With vdW-DF2, we obtain for the (1 0 0) surface of CeOBiS2 [P4/nmm, No. 129] (8.1 Å film) a computed E_gap of 0.0 eV. Calculations on ordered Fr4HgAs1.5P0.5 [Pm, No. 6] with DFT-r2SCAN (remark: doubtful) yield a hole effective mass (harmonic mean over directions) of 0.997 mₑ. Calculations on Cd_Cu in MnCu2GeS4 [I-42m, No. 121] (1 in 8) with DFT-r2SCAN yield a total spin moment per cell of 19.01 μB and a largest single-site spin moment (m_max) of 4.232 μB. Calculations on GaCo5B2 [Immm, No. 71] with HSEsol (remark: doubtful: it relaxed to a cell whose proportions differ from the given one's by over 8%) yield a cell volume per atom of 10 Å³ per atom. With DFT-HSE06, we obtain for Si_i[0] in Ru5La2Si4 [Fmmm, No. 69] (33-atom cell) (remark: doubtful: the average over energy may be far from the value at the Fermi level itself, and can even change the other way) a density of states within about 0.4 eV of the Fermi energy of 0.219 states/eV per atom. With DFT-HSE06, we obtain for the (0 0 1) surface of Ga5NiIr6 [Immm, No. 71] (12.7 Å film) (remark: doubtful: it includes the strain energy of another functional's geometry) an E_surf of 1.7 J m-2. Calculations on Ni4Cu3 [I4/mmm] with DFT-PBEsol yield a softest optical mode frequency at q = 0 (negative if unstable) of 87.62 cm-1. With MACE-MPA-0 (machine-learned potential), we obtain for Ag3In [Pmmn] a cell volume per atom of 19 Å³ per atom. In experiments on Ag3In (Pm-3m), the volume is 17.79 Å³/atom (diffraction). With DFT-PBEsol, we obtain for the (0001) surface of Cu3Pt [P63/mmc, No. 194] (8.4 Å film) a density of states within about 0.2 eV of the Fermi energy of 0.397 states/eV per atom. Calculations on Te_S in ordered BaS0.25Se0.75 [Pmmm, No. 47] (1 in 4) with DD-r²SCANH yield a computed largest energy gap near the Fermi level of 3.469 eV and a computed HOMO-LUMO energy gap ΔEHL of 3.469 eV. With DFT-HSE06, we obtain for InAgAu4 [P2/m, No. 10] a cell volume per atom of 18 Å³ per atom. With MACE-MPA-0 (machine-learned potential), we obtain for V_Au[0] (10-fold site) in Au4Ti3 [I4/mmm, No. 139] (35-atom cell, Au-rich) a defect formation energy of 1.3 eV. With DFT-HSE06, we obtain for Ti4N [Pm-3m, No. 221] a bulk modulus B0 of 175 GPa. Calculations on the (0 1 0) surface of ordered CaGa1.5Al0.5 [Cm, No. 8] (6.7 Å film) with DFT (LDA) (remark: doubtful) yield a density of states within about 0.2 eV of the Fermi energy of 0.568 states/eV per atom. Calculations on cubic double perovskite NbCrSr2O6 with DFT-PBEsol (remark: not the ground state) yield a magnetic moment per atom of 0.3 μB/atom. With DFT-r2SCAN, we obtain for Al_Zn (site 1 of 4) in Zn9AgIr2 [P4/mmm, No. 123] (1 in 36) a unit-cell parameter a of 3.856 Å, a lattice parameter c of 11.32 Å, an average nearest-neighbor distance at the 12-coordinate dopant site of 2.769 Å and a change in average atomic volume of 0.265 %. Calculations on Nb8Mn [I4/mmm] with DFT-PBEsol yield a bulk modulus B0 of 191 GPa. Calculations on the (11-20) surface of ordered Hg0.6Zn0.4Te [R3m, No. 160] (6.7 Å film) with DFT-HSE06 yield a computed lowest direct band-gap energy E_dir of 1.744 eV. Calculations on SrAuBi2 [P4/nmm] with DFT-r2SCAN yield a cell volume per atom of 29 Å³ per atom. With DFT-r2SCAN, we obtain for the (100) surface of LaNi2BiAs [P4/nmm] (6.6 Å film) a mean nearest-neighbor separation of 2.559 Å, a film thickness measured between the outermost atomic centers of 4.896 Å and a shortest nearest-neighbor distance of 2.266 Å. Calculations on the (10-10) surface of ordered Sc2AgIn0.5Al0.5 [R-3m, No. 166] (4.2 Å film) with DFT-PBEsol yield a density of states within about 0.2 eV of the Fermi energy of 1.310 states/eV per atom. With r²SCAN+SOC, we obtain for AlAu2Ba6 [Fmmm, No. 69] a density of states within about 0.4 eV of the Fermi energy of 0.853 states/eV per atom. With Stillinger-Weber (force field), we obtain for ordered Hg0.75Zn0.25Se [I-42m, No. 121] a bulk modulus B0 of 55 GPa. With DFT-r2SCAN, we obtain for a (100) film of InCo2Hf2 (about 7 Å thick (on the ordered crystal's own axes), with Mn for the outermost Co) a density of states within about 0.2 eV of the Fermi energy of 0.547 states/eV per atom, a spin polarisation near the Fermi level of 3.62 % and a largest single-site spin moment (m_max) of 4.194 μB.